Simulation summary

Measurements on Mo2Se3Te (alloy, P63/mmc) find an optical gap of 1.42 eV (1 layer, photoluminescence peak). HSE06@PBE predicts that Mo2Se3Te [P3m1] (-1.2% biaxial strain in the (0001) plane) has a calculated VBM–CBM gap of 0.9 eV.

In experiments on RbCl (NaCl structure, Fm-3m), the band gap is 8.35 eV. GW (G0W0 from LDA) gives B2 RbCl a calculated VBM–CBM gap of 7.8 eV.

r2SCAN+D3(BJ) predicts that AlB5P6 [P-62m] (at a pressure of 2 GPa) has a calculated VBM–CBM gap of 0.3 eV.

PW91 predicts that an isolated sheet of NbOS has a calculated VBM–CBM gap of 0.0 eV.

As measured, CoFe (phase not stated) has a band gap of 0 eV (metallic, no gap). PBEsol predicts that CoFe [P4/mmm] has a calculated VBM–CBM gap of 0.0 eV.

PBE gives InGaPSb [R3m] (uniaxial strain ε = -1.6% along [0001]) a calculated VBM–CBM gap of 0.0 eV.

In experiments on SiC (hexagonal, P63mc), the band gap is 2.86 eV (single crystal). PBEsol gives SiC [Iba2] a calculated VBM–CBM gap of 0.8 eV.

When BAs (cubic, F-43m) is measured, the band gap is 1.81 eV. GFN1-xTB (tight binding) predicts that BAs [Fm-3m] has a calculated VBM–CBM gap of 0.0 eV.

PBE gives TiWO5 [Pmn21] ((001) in-plane biaxial strain of +1.2%) a calculated VBM–CBM gap of 1.2 eV.

GW (G0W0 from PBE) gives CdI2-type MgI2 [P-3m1] ((0001) in-plane biaxial strain of +1.6%) a calculated VBM–CBM gap of 5.1 eV.

LDA predicts that WMoO5 [Amm2] ((001) in-plane biaxial strain of +3.6%) has a calculated VBM–CBM gap of 0.0 eV.

r2SCAN gives HfTa3Si8 [Amm2] a calculated VBM–CBM gap of 0.0 eV.

PBE0@PBE predicts that Ga4SeS3 [P3m1] has a calculated VBM–CBM gap of 2.8 eV.

HSE06 gives Hf2Sn2Se3S5 [Cm] (remark: doubtful: the step to a band edge, which was taken from another method's bands, may not hold here) a calculated VBM–CBM gap of 0.0 eV.

vdW-DF-cx gives WTi3O8 [P2/m] (+2.25% [010]/[001] shear strain) a calculated VBM–CBM gap of 0.0 eV.

HSE06@PBE predicts that Ba2HgB2O6 [R-3m] has a calculated VBM–CBM gap of 3.2 eV.

GW (G0W0 from PBE) gives BaAlGeH [P3m1] (uniaxial strain ε = -1.5% along [0001]) a calculated VBM–CBM gap of 1.0 eV.

In experiments on unstrained AlAs (zincblende, F-43m), the band gap is 2.13 eV (300 K). rev-vdW-DF2 gives WZ AlAs ((0001) in-plane biaxial strain of -1.5%) a calculated VBM–CBM gap of 1.6 eV.

In experiments on unstrained InGaS3 (P61), the band gap is 2.73 eV (imaging spectroscopic ellipsometry). HSE06@PBE predicts that InGaS3 [C2/m] (ε_biax = +1% in the (001) plane, all other strains zero) has a calculated VBM–CBM gap of 1.6 eV.

HSE06@PBE predicts that B5N2P3 [Imm2] (ε_biax = +3% in the (010) plane, all other strains zero) has a calculated VBM–CBM gap of 1.6 eV.

B3LYP predicts that GaB7N8 [Imm2] (at a pressure of 1 GPa) has a calculated VBM–CBM gap of 2.7 eV.

In the lab, HgI (I4/mmm) shows a band gap of 2.37 eV (at 300 K, by optical absorption, on a single crystal). LDA (VWN) predicts that moschelite (HgI) [I4/mmm] (at a pressure of 2 GPa) has a calculated VBM–CBM gap of 0.9 eV.

r2SCAN predicts that Zr2MoRh3 [R-3m] ((0001) in-plane biaxial strain of +3%) has a calculated VBM–CBM gap of 0.0 eV.

Measurements on In0.5Ga0.5N (alloy, wurtzite, P63mc) find a band gap of 1.75 eV (film, 295 K, optical absorption). HSE06@PBE predicts that ordered In0.5Ga0.5N [Pmc21] has a calculated VBM–CBM gap of 1.6 eV.